DFT results

Within r²SCAN, Li2AgAuS2 (C2/m) is found to have a highest zone-centre vibration of the computed cell of 412.0 cm⁻¹ and an energy of mixing from LiAgS and LiAuS in the Cmme structure of -13.62 meV/atom.

HfSrF6 (Fm-3m) (Fm-3m starting geometry) was studied in rev-vdW-DF2, where its calculated band gap equals 6.97 eV.

SC16 gallium arsenide (ε_[001] = +2%, uniaxial) was studied in r²SCAN (remark: without LO-TO splitting), where its highest zone-center phonon equals 252 cm⁻¹. In the lab, unstrained GaAs (F-43m) shows a highest zone-centre phonon of 267.5 cm⁻¹ (zone-centre TO phonon).

Within HSE06, SnCo2Sc (Fm-3m) (biaxially strained by +3% in the (001) plane) is found to have a magnetic moment of 0.79 μB per atom. As measured, unstrained SnCo2Sc (Fm-3m) has a saturation moment per atom of 0.255 μB (at 4.2 or 5 K).

TlLiSSe (I2_12_12_1) was studied in r²SCAN (remark: without LO-TO splitting), where its highest zone-center phonon equals 361 cm⁻¹.

Ti3Ir (Immm) was studied in HSE06, where its lowest optical phonon at the zone centre (negative if imaginary) equals 154.0 cm⁻¹.

Within PET-OMat-S+D3(BJ) (machine-learned potential), Al2BAs2Sb (Imm2) (remark: without LO-TO splitting) is found to have a highest zone-center phonon of 590 cm⁻¹.

Within PBEsol, AlYCO (P6_3mc) (remark: without LO-TO splitting) is found to have a highest zone-center phonon of 773 cm⁻¹.